Calculated properties

HISS predicts that Zr8Cr (I4/mmm) has a calculated band gap of 0.00 eV.
DFT (r2SCAN) predicts that V3Cr3Sb2 (R32) (at 10 GPa) has a volume change of -4.298 %.
DFT (r2SCAN) predicts that BiInF6 (bismuth indium fluoride) (P3) has a volume of 16.5 Å3/atom.
DFT (r2SCAN) gives WAlO4 (tungsten aluminum oxide) (C2/m) (biaxially strained by +2.4% in the (001) plane) a calculated smallest valence-to-conduction band gap at the same k-point of 1.442 eV.
DFT (PBEsol) gives AgTlSiSe4 (I-4) a lowest zone-centre optic mode frequency (negative when imaginary) of 43.62 1/cm.
DFT (r2SCAN) predicts that W2MoSi2 (tungsten molybdenum silicide) (P4/mbm) has a single-crystal elastic constant C44 of 172.3 GPa, a νH of 0.326, a polycrystalline P-wave velocity of 5.732 km s⁻¹, a transverse sound velocity vt of the polycrystalline aggregate of 2.915 km s⁻¹ and a Debye temperature ΘD from the average sound velocity of 400.9 K.
DFT (r2SCAN) predicts that SrPdSe (strontium palladium selenide) (I41md) has a mass density of 6.371 g/cm³, an average nearest-neighbor distance of 2.780 Å, a unit-cell edge length a of 4.276 Å, a unit-cell parameter c of 15.57 Å and an average distance from the Se site to its 3 nearest neighbors of 2.533 Å.
vdW-DF2 predicts that La3Li2Sn2 intermetallic (Immm) has a density of states within about 0.2 eV of the Fermi energy of 1.015 states/eV per atom.
SCAN gives alpha-triphosphorus pentanitride (C2/c) a calculated band gap of 4.13 eV. When P3N5 (amorphous) is measured, the optical gap is 5.1 eV (film, approximate value).
DFT (PBEsol) gives Fe3Ir2PdNi6 intermetallic (Pmm2) a volume of 11.7 Å3/atom.
HSE06@PBE predicts that Hf2MoWO10 (hafnium molybdenum tungsten oxide) (Pm) (biaxially strained by +1% in the (001) plane) has a calculated band gap of 2.62 eV.
optB86b-vdW+U predicts that chalcopyrite CuAlSe2 (I-42d) (+3% biaxial strain in the (100) plane) has a calculated band gap of 1.33 eV. When unstrained CuAlSe2 (I-42d) is measured, the band gap is 2.67 eV (295 K).